Compound, Symmetry, Case, Method, Remark, Result, experimental value
Cs2CaMgAs2, P-4m2, -, r2SCAN+rVV10, -, computed smallest direct gap 1.742 eV, -
FeCr₂SnO₆, No. 146, -, r²SCAN, -, density of states within about 0.2 eV of the Fermi level 0.495 states/eV per atom; spin polarisation near the Fermi level 99.99 %; largest spin moment on one atom 3.564 μB, -
Sr₂Au, No. 225, using the Ba₂Au cell parameters, r²SCAN, -, "density of states within about 0.2 eV of the Fermi level 1.036 states/eV per atom; mean Fermi velocity 3.668 10⁵ m/s; Drude plasma energy (mean over directions) 3.312 eV; resistivity times mean free path, ρλ (mean over directions) 20.34 10⁻¹⁶ Ω m²", -
Be₂Cd₂Se₃S, No. 8, -, GGA-PBEsol, -, volume 21.0 Å³ per atom, -
La2ZnCu3, Pmm2, -, GGA-PBEsol, -, "density of states within about 0.2 eV of the Fermi level 0.686 states/eV per atom; shear modulus (Hill average) 19.01 GPa; Young's modulus (Hill average) 52.32 GPa; Drude plasma energy (mean over directions) 4.507 eV; resistivity times mean free path, ρλ (mean over directions) 13.47 10⁻¹⁶ Ω m²; Poisson's ratio (Hill average) 0.376", -
Hf2NbGa, P4/mmm, -, HSE, -, volume 19.4 Å³ per atom, -
LaCoNiP₂, No. 119, "(001) biaxial strain, ε = +1%", HSE, -, net magnetic moment 0.44 μB per atom, -
Cu₂InAlS₄, No. 121, using the Cu₂GaAlS₄ cell parameters, GGA-PBEsol, without LO-TO splitting, highest zone-center phonon frequency 496 cm⁻¹, -
Ir₁₀CoNi, No. 139, -, vdW-DF2, -, density of states within about 0.4 eV of the Fermi level 1.119 states/eV per atom; spin polarisation near the Fermi level -8.93 %; largest spin moment on one atom 1.394 μB, -
Sr₂K₂NiO₂S₂, No. 139, using the Sr₂K₂NiO₂Se₂ cell parameters, PBEsol+U, -, net magnetic moment 0.22 μB per atom, -
3R-NbSe₂, -, uniaxial strain ε = -1% along [112̄0], r2SCAN+D3(BJ), -, volume 21.9 Å³ per atom, unstrained NbSe2 (R3m): volume = 21.62 Å³/atom (diffraction)
Cs2ThBr5I, I4mm, +1.6% uniaxial strain along [100], r²SCAN, -, volume 42.6 Å³ per atom, -
Ge₃Si, No. 12, -, HSE, doubtful: it includes the strain energy of another functional's geometry, formation energy 0.01 eV per atom, -
SiGe, Fmmm, -1.5% biaxial strain in the (001) plane, PBEsol on HSE06 bands + spin-orbit coupling, -, "electron mobility at 300 K (mean over directions) 6042 cm²/(V s); electron mobility at 300 K (in the strained plane, on average) 5194 cm²/(V s); electron mobility at 300 K (normal to the strained plane) 7738 cm²/(V s); hole mobility at 300 K (mean over directions) 1593 cm²/(V s); hole mobility at 300 K (in the strained plane, on average) 1866 cm²/(V s); hole mobility at 300 K (normal to the strained plane) 1048 cm²/(V s)", -
TiSiO₄, No. 82, "(001) biaxial strain, ε = -1%", SevenNet-0 (machine-learned potential), -, "energy relative to the unstrained cell 0.350 meV/atom; mean in-plane stress, positive in tension -0.364 GPa", -
Al2AsSb, I-42d, +2.4% biaxial strain in the (001) plane, r²SCAN, -, "energy relative to the unstrained cell 9.071 meV/atom; mean in-plane stress, positive in tension 2.270 GPa", -